First-principles data

compound & symmetry & case & functional & remark & electron affinity χ [eV] & experiment \\
\hline
wurtzite CdSe & P63mc & (10-10) surface, 14.9 Å film & HSE06@PBE & - & 4.4 & CdSe (hexagonal, P63mc): electron affinity = 4.95 eV \\
gallium telluride & - & two-dimensional crystal & HSE06@PBE & - & 3.2 & - \\
Cd5S2SeTe2 & R3m, rhombohedral & (11-20) facet, 6.5 Å film & LAK & - & 3.8 & - \\
BiSb3S3Te3 & Cm, monoclinic & two-dimensional crystal, 2 layers & PBE+D3(BJ) & doubtful & 5.6 & - \\
ScSbSeTe2 & - & two-dimensional crystal & r2SCAN+rVV10 & - & 4.7 & - \\
β-silicon nitride & P6_3/m, hexagonal & (0001) facet, 5.8 Å film & PW91 & - & 4.0 & Si3N4 (amorphous): electron affinity = 2.1 eV \\
InGa4Sb5 & R3m, rhombohedral & (11-20) facet, 4.4 Å film & PBE & - & 3.8 & - \\
GaAl3AsSb3 & R3m & (11-20) surface, 10.8 Å film & LDA & - & 4.3 & - \\
ZrO2 & P42/nmc & (100) surface, 8.9 Å film & optB88-vdW & - & 2.6 & ZrO2 (phase not stated): electron affinity = 2.07 eV \\
GdEuO2 & R3m, rhombohedral & (11-20) facet, 7.7 Å film & PBE & - & 2.3 & - \\
SrCdSnH2 & P3m1, trigonal & (11-20) facet, 14.2 Å film & PBEsol & - & 3.9 & - \\
3R-molybdenum disulfide & R3m, rhombohedral & two-dimensional crystal, 1 layer & LDA & - & 4.4 & MoS2 (P63/mmc): electron affinity = 4 eV \\
wurtzite magnesium oxide & P6_3mc, hexagonal & (11-20) facet, 9.9 Å film & LDA & - & 2.9 & MgO (Fm-3m): electron affinity = 0.85 eV \\
hafnium titanate & Pmn2_1, orthorhombic & (100) facet, 3.9 Å film & PBEsol & - & 3.3 & - \\
SnSSe & P3m1, trigonal & two-dimensional crystal, 4 layers & LDA & doubtful & 5.8 & - \\
zinc-blende gallium phosphide & - & (110) facet, 9.6 Å film & r2SCAN & - & 4.3 & electron affinity = 3.45 eV (single crystal, (110) face, cleaved surface, approximate preliminary value, photoemission) \\
GaAlAs2 & P3m1, trigonal & (11-20) facet, 4.0 Å film & PBEsol & - & 3.8 & - \\
epsilon-InSe & P-6m2 & sheet, 3 layers & LDA & - & 5.0 & InSe (layered, R3m): electron affinity = 4.45 eV (few layers) \\
hexagonal gallium nitride & - & (10-10) facet, 5.6 Å film & PBE & - & 3.9 & electron affinity = 4.06 eV ((10-10) face, scanning tunnelling spectroscopy in vacuum) \\
GeBiSbTe4 & R3m, rhombohedral & two-dimensional crystal, 1 layer & HSE06 & doubtful & 4.1 & - \\
MgZnSe2 & P3m1 & (11-20) surface, 8.3 Å film & PW91 & - & 3.8 & - \\
TiO2 & P3121 & (10-11) surface, 7.8 Å film & PBEsol & - & 4.5 & TiO2 (phase not stated): electron affinity = 4.2 eV (approximate, solar cell photoanode) \\
CuPt-ordered InGaSb2 & - & (11-20) facet, 11.4 Å film & PBE & - & 4.1 & - \\
ferroelectric lithium tantalate & R3c, rhombohedral & (11-20) facet, 5.1 Å film & PBEsol & - & 2.5 & - \\